Simulation summary

With SevenNet-0 (machine-learned potential), we obtain for Cd3Se2Te in Imm2 an E_f of -0.58 eV per atom.
Calculations on Al3N2As in P3m1 (lattice fixed to that of Ga3N2As) with DFT-PBEsol yield a ⟨dNN⟩ of 2.043 Å and an average distance from the Al site to the atoms in its nearest-neighbour shell of 2.084 Å.
With DFT-r2SCAN, we obtain for α-Ti in P63/mmc (under biaxial strain of +2.4% in the (10-10) plane) a density of states within about 0.2 eV of the Fermi energy of 1.029 states/eV per atom, a mean carrier speed at the Fermi energy of 2.890 10⁵ m/s, a strain energy of 12.61 meV/atom and an avg. in-plane stress (+ = tension) of 4.565 GPa.
Calculations on Al3ScMg2O8 in R-3m with DFT (LDA) (remark: doubtful: it includes the strain energy of another functional's geometry) yield an energy relative to the composition-weighted average of MgAl2O4 and MgSc2O4 in their Fd-3m forms of 35.19 meV/atom.
Calculations on Mo5Ti2Nb in I4/mmm with PET-OMAD-S (machine-learned potential) yield a lowest zone-center optical phonon frequency (negative if imaginary) of 163.1 1/cm.
In experiments on CrBaF6 (R-3m) at ambient pressure, the volume is 13.83 Å³/atom (diffraction). Calculations on CrBaF6 in R-3m (under 12 GPa) with DFT (LDA) yield a volume of 11.5 Å³/atom.
With DFT-PBEsol, we obtain for Ir2LiGe2 in I4/mmm a lowest zone-center optical phonon frequency (negative if imaginary) of 95.20 1/cm.
Calculations on Pd3AgTa6 in Amm2 (lattice fixed to that of Ta6AgAu3) with DFT-r2SCAN yield a density of states within about 0.2 eV of the Fermi energy of 0.638 states/eV per atom.
Calculations on CuRu2Hf3 in P4/mmm with DFT-PBEsol (remark: doubtful) yield a ρ(300 K) of 23.6 μΩ cm.
Calculations on hexagonal diamond Si (biaxially strained by +3% in the (10-10) plane, cell otherwise fixed) with GFN1-xTB (tight binding) yield a strain energy of 21.72 meV/atom and an avg. in-plane stress (+ = tension) of 4.686 GPa.
Calculations on Cu5Ag in P4/mmm (under 5 GPa) with PET-MAD-S 1.6 (machine-learned potential) yield a lowest zone-center optical phonon frequency (negative if imaginary) of 88.42 1/cm.
With optB86b-vdW, we obtain for InNiYSi2 in I-4m2 an E_f of -0.38 eV per atom.
Calculations on ScPdNiGa in F-43m with HLE17 yield a calculated VBM–CBM gap of 0.00 eV.
Calculations on Ba2CdH6 in P-3m1 (on the lattice of Ba2MgH6) with TM yield a calculated VBM–CBM gap of 1.72 eV.
Calculations on Al2Zn2Sr in I4/mmm (lattice fixed to that of LaZn2Al2) with DFT-PBEsol yield a c-axis resistivity–mean free path product of 13.46 10⁻¹⁶ Ω m².
Calculations on Mo3Ni2 in C2/m with OFR2 yield a density of states within about 0.2 eV of the Fermi energy of 0.527 states/eV per atom.
With DFT-PBEsol, we obtain for CsRbMg2P2 in P4mm an electron effective mass of 0.40 m_e.
With DFT-r2SCAN, we obtain for AlGeTe2 in R-3m (lattice fixed to that of InGeTe2) a ⟨dNN⟩ of 3.026 Å and a ⟨d⟩ from the Al site to its 6 NNs of 3.003 Å.
Calculations on HfYSb in P4/nmm with PET-MAD-S 1.6 (machine-learned potential) (remark: without LO-TO splitting) yield an ω_max(Γ) of 170 1/cm.
With SevenNet-0 (machine-learned potential), we obtain for Co2B in C2/m an E_f of -0.29 eV per atom.
Calculations on BCl3 in P63/m (under 3 GPa) with PBEsol+D3(BJ) yield a calculated direct band gap of 4.278 eV.
Calculations on ThLi2Rb2O4 in C2/m with DSH yield a calculated VBM–CBM gap of 6.93 eV.
With DFT-HSE06, we obtain for In4SrBaO8 in P-31m a calculated direct band gap of 2.796 eV.
Calculations on Mg2HgZn2S5 in I-4m2 (at 1.5 GPa) with DFT-r2SCAN yield a lowest zone-center optical phonon frequency (negative if imaginary) of 28.13 1/cm, an average electronic part of the relative permittivity of 5.145, a zero-frequency electronic refractive index (directional average) of 2.268 and a birefringence n∥ − n⊥ relative to the optic axis of -0.059.